Calculated properties

crystal & space group & case & functional & remark & magnetic moment [μ_B/atom] & experiment \\
\hline
MnCoPtNi & Pmmm & - & WC & - & 1.1 & - \\
molybdenum gallium telluride (Mo$_{4}$GaTe$_{8}$) & F$\bar{4}$3m, no. 216 & - & PBEsol & - & 0.1 & - \\
Ba4MnNiO6 & Cc & - & PBE+U & - & 0.2 & - \\
barium zirconium manganese oxide (Ba$_{2}$ZrMnO$_{6}$) & Fm$\bar{3}$m, no. 225 & - & PBE+U & - & 0.0 & - \\
zinc iron selenide (ZnFe$_{2}$Se$_{4}$) & Fd$\bar{3}$m, no. 227 & - & PBEsol & not the ground state & 0.3 & - \\
Mn-Zn-Al compound Mn$_{2}$ZnAl & P4/mmm, no. 123 & +1.6% [001] uniaxial strain, lateral dimensions fixed & PBE & - & 1.3 & - \\
barium cobalt oxide (BaCo$_{2}$O$_{3}$) & Cmmm, no. 65 & - & r2SCAN & - & 0.0 & - \\
ruthenium manganese oxide (RuMnO$_{4}$) & Cmmm, no. 65 & - & PBEsol & doubtful & 0.2 & - \\
dicalcium ferrite (Ca$_{2}$Fe$_{2}$O$_{5}$) & Cc, no. 9 & - & r2SCAN & - & 0.0 & - \\
hcp nickel & - & - & RPBE & - & 0.6 & Ni (Fm-3m): saturation moment per atom = 0.606 μB (extrapolated to 0 K) \\
NiZnTe3O8 & C2 & - & r2SCAN & - & 0.0 & - \\
Fe-Co-Pt-Ni compound FeCoPtNi & Pmmm, no. 47 & biaxial ε$_{∥}$ = +2%, (001) plane & PBE & - & 1.4 & unstrained Fe0.25Co0.25Ni0.25Pt0.25 (alloy, Fm-3m): saturation moment per atom = 1.456 μB (50 K, isothermal magnetization curve) \\